Be4CsP3 in P4/mmm, tetragonal, +2% uniaxial strain along [100]
functional: DD-r2SCANH
calculated E_g (direct): 1.626 eV

Na3TeF in Pm-3m, +2.4% uniaxial strain along [111]
functional: EV93
calculated E_g (direct): 3.084 eV

BaS4Sn2Sr in P2/m, monoclinic
functional: GW (G0W0@HSE06)
calculated E_g (direct): 2.058 eV

Mg7Se3Te4 in R3m, rhombohedral
functional: HSE06
calculated E_g (direct): 2.598 eV
hole effective mass (harmonic mean over directions): 0.570 m0

O6Sn2Zr in P-31m, trigonal, on the lattice of ZrGe2O6
functional: vdW-DF-cx
calculated E_g (direct): 4.832 eV

BiI3Mg3 in Pm, monoclinic
functional: HSE06
calculated E_g (direct): 1.639 eV
hole effective mass (harmonic mean over directions): 0.334 m0

Ge3S2Se3Sn2 in R3m, rhombohedral, -1.5% uniaxial strain along [0001]
functional: LDA
remark: doubtful: the gap is so narrow that the bands may be crossed or inverted
calculated E_g (direct): 0.357 eV

NaRhO2 in R3m
functional: mBEEF
calculated E_g (direct): 2.041 eV
observed: NaRhO2 (R-3m): band gap = 1.8 eV (298 K, UV-vis diffuse reflectance)

TiSiO4 in Pmc21
functional: evGW0@PBEsol
calculated E_g (direct): 5.750 eV

O3Sr2Zn in Imm2, orthorhombic, on the lattice of Sr2CdO3
functional: HLE17
calculated E_g (direct): 2.707 eV

OSeY in Cmce, orthorhombic
functional: HSE06
calculated E_g (direct): 2.249 eV
hole effective mass (harmonic mean over directions): 0.376 m0
G_VRH: 49.26 GPa
Hill Young's modulus E_H: 127.2 GPa
Poisson's ratio from the Hill-averaged bulk and shear moduli: 0.291
polycrystalline longitudinal elastic wave velocity v_l: 5.424 km/s

BiNa2Te4Y in P2/m, monoclinic, +2% biaxial strain in the (100) plane
functional: DSH
calculated E_g (direct): 2.146 eV

MgSe3Sr2 in Immm, orthorhombic
functional: LDA
calculated E_g (direct): 1.907 eV

AgIIn2S3 in Cm, monoclinic
functional: LDA
calculated E_g (direct): 0.416 eV

C3Sn2 in I-4m2, tetragonal
functional: HSE06
calculated E_g (direct): 0.847 eV

Au2F8Mg in C2/m, monoclinic, -4.5% biaxial strain in the (001) plane
functional: PBE0
calculated E_g (direct): 4.729 eV

LiO in P42/mnm, tetragonal, at 10 GPa
functional: DD-RSH-CAM
calculated E_g (direct): 9.197 eV
observed: LiO (P63/mmc) at ambient pressure: optical gap = 3.0 eV (powder, 295 K, UV/Vis diffuse reflectance)

NaYSe2 in P-3m1, on the lattice of NaInSe2
functional: HSE06
calculated E_g (direct): 3.406 eV

ordered Mg0.4Zn0.6Te in I-4m2, tetragonal
functional: LDA
calculated E_g (direct): 1.706 eV

KNaZnTe2 in I-4m2
functional: HSE12
calculated E_g (direct): 2.139 eV

B3P2Sb in P3m1, -0.5% biaxial strain in the (0001) plane
functional: HSE06
calculated E_g (direct): 2.451 eV
total energy per atom referenced to zero strain: 0.863 meV atom⁻¹
mean in-plane stress σ_∥ (positive = tensile): -1.926 GPa

CdPb3Te4 in C2/m, monoclinic
functional: TASK
calculated E_g (direct): 1.781 eV

ordered Mg0.5Zn0.5O in P3m1, trigonal
functional: M06-2X
calculated E_g (direct): 6.847 eV
observed: Mg0.5Zn0.5O (alloy, P63mc): band gap = 4.5 eV (film)

AgF8ScSr2 in I4/mmm, tetragonal
functional: DD-RSH-CAM
calculated E_g (direct): 8.902 eV